According to r²SCAN, WGe2 (space group I4/mmm) has a density of electronic states g(E) within roughly 0.4 eV on either side of the Fermi level of 0.223 states/eV per atom. At the PBEsol level, zincite (ZnO) shows a volume of 11.8 Å³ per atom. Measurements on it find a volume of 11.80 Å³/atom (diffraction). At the PBEsol level, a 2D sheet of GeAs shows an electron affinity (EA) of 3.76 eV. According to PBE+D3(BJ), a 2D sheet of 4H-SnS$_2$ (2-layer slab) has a cleaving energy of 0.33 J/m^2. At the PET-OMat-S (machine-learned potential) level, the (100) surface of CoNi2Si6 (space group I4/mmm) (7.6 Å film) shows a surface energy of 1.38 J/m^2. According to PBE+rVV10L, Mo-site Sn ($\mathrm{Sn_{Mo}}$) in beta-MoSi$_2$ (space group P6$_2$22) (on 1 of 9 sublattice sites) has a calculated E$_{LUMO}$ − E$_{HOMO}$ of 0.000 eV. At the TPSS level, O-site N ($\mathrm{N_{O}}$) in anatase TiO$_2$ (space group I4$_1$/amd) (biaxial ε$_∥$ = +2.4% on (001), 25% N) shows a net spin magnetization integrated over the cell of 1 μ_B and a maximum local spin moment of 0.515 μ_B. According to PW91, tetragonal YScN$_2$(110) surface (space group P4/mmm) (film 4.7 angstroms in thickness) has a calculated E$_g$^dir of 0.375 eV. At the r²SCAN level, monoclinic In$_2$GaAl$_2$AsSb$_4$ (space group C2) shows a directionally averaged hole effective mass (harmonic mean) of 0.113 m_0 and an enthalpy of mixing ΔH$_{mix}$ from the Imm2 end members Ga$_3$Al$_2$AsSb$_4$ and In$_3$Al$_2$AsSb$_4$ of 4.713 meV atom⁻¹. At the PBE level, Al_Mg (next to 1 S and 3 Se) in Mg3SSeTe (space group P3m1, no. 156) (1 in 12) (remark: doubtful) shows a net spin magnetization integrated over the cell of 0.002 μ_B and a maximum local spin moment of 0.000 μ_B. At the PBEsol level, N-site S ($\mathrm{S_{N}}$) in WC-type NbN (dopant: S, 25%) shows a density of electronic states g(E) within roughly 0.4 eV on either side of the Fermi level of 0.265 states/eV per atom. According to PBE, rhombohedral Ga$_2$Al$_2$Sb$_3$As(11$\bar{2}$0) surface (space group R3m) (film 4.3 angstroms in thickness) has a surface energy of 0.39 J/m^2. According to PBEsol, a neutral N-site vacancy ($\mathrm{V_{N}}$) (next to 6 Sc) in cubic Sc$_3$AlN$_4$ (space group Pm$\bar{3}$m) (32-atom simulation cell, with respect to the elemental phases) has a defect formation energy of 3.98 eV. At the PET-OMat-S (machine-learned potential) level, monoclinic Al$_2$In$_2$BP$_5$(010) surface (space group Cm) (film 7.7 angstroms in thickness) shows a surface energy of 0.60 J/m^2. At the LDA level, a neutral Si-site vacancy ($\mathrm{V_{Si}}$) in monoclinic Ge$_2$SiN$_4$ (space group Cc) (calculated in a cell of 28 atoms) shows a net spin magnetization integrated over the cell of 4 μ_B and a maximum local spin moment of 0.747 μ_B. According to LDA, alpha-cristobalite SiO$_2$ has a calculated E$_{gap}$ of 5.38 eV. As measured, SiO2 (amorphous, fused silica) has a band gap of 9.0 eV (298 K). At the BLYP level, rhombohedral CuAlHfTiO$_6$ (space group R3) (remark: doubtful) shows an average electron effective mass of 4.46 m_0. At the RPBE level, bcc Fe(110) surface (space group Im$\bar{3}$m) (film 9.9 angstroms in thickness) shows a magnetic moment per atom of 2.34 μB/atom. According to rev-vdW-DF2, a sheet of SnPb3O4 (space group I4mm) (1 layer) has a cleaving energy of 0.33 J/m^2. According to RPBE, MnP-type PtSi(100) surface (film 11.2 angstroms in thickness) has a density of electronic states g(E) within roughly 0.2 eV on either side of the Fermi level of 0.277 states/eV per atom. According to PBE, cubic NaLiSe (space group F$\bar{4}$3m) has a K$_0$ of 28 GPa. At the PET-MAD-S 1.6+D3(BJ) (machine-learned potential) level, cubic Ga$_4$PN$_3$ (space group P$\bar{4}$3m) shows a volume of 13.2 Å³ per atom. According to r2SCAN+D3(BJ), Cd_Al in ScAlSe3 (space group P3m1, no. 156) (1 in 7) (remark: doubtful) has a substitution energy E$_{sub}$ of 1.08 eV. According to LDA, hexagonal La$_5$Sn$_3$Cl (space group P6$_3$/mcm) (remark: doubtful: it includes the strain energy of another functional's geometry) has a ΔE$_f$ of -1.08 eV/atom. At the revPBE level, monoclinic W$_3$Mo$_2$ (space group C2/m) shows a density of electronic states g(E) within roughly 0.2 eV on either side of the Fermi level of 0.507 states/eV per atom. At the PBEsol level, the (110) surface of SnGeTe2 (space group P4/mmm) (6.1 Å film) shows a valence band maximum below the vacuum level of 3.96 eV. At the PBE+D3(BJ) level, a 2D sheet of monoclinic BiSb$_5$Te$_9$ (space group Cm) (thickness 1 layer) shows a valence band maximum below the vacuum level of 4.97 eV. At the TPSS level, a 2D sheet of BiSb$_3$S$_2$Te$_4$ shows an average electron effective mass of 0.10 m_0. At the revPBE+D3(BJ) level, rhombohedral InGaS$_2$ (space group R3m) shows a directionally averaged hole effective mass (harmonic mean) of 0.318 m_0. At the r²SCAN level, In-site Hg ($\mathrm{Hg_{In}}$) in rhombohedral CdInAlO$_4$ (space group R3m) (biaxially strained by +1.5% in the ordered crystal's own (0001) plane, 1 out of 4) shows a net spin magnetization integrated over the cell of 1 μ_B and a maximum local spin moment of 0.143 μ_B. According to PBE, the (100) surface of InAlO3 (space group C2/m) (6.4 Å film) has a mean nearest-neighbour (NN) spacing of 1.868 Å, a film thickness t from the outermost nuclear positions of 4.212 Å and a shortest interatomic distance of 1.790 Å. According to MACE-MPA-0 (machine-learned potential), monoclinic LaTaO$_4$ (space group P2/c) has a volume of 14.1 Å³ per atom. As measured, LaTaO4 (Cmc21) has a volume of 13.63 Å³/atom (diffraction).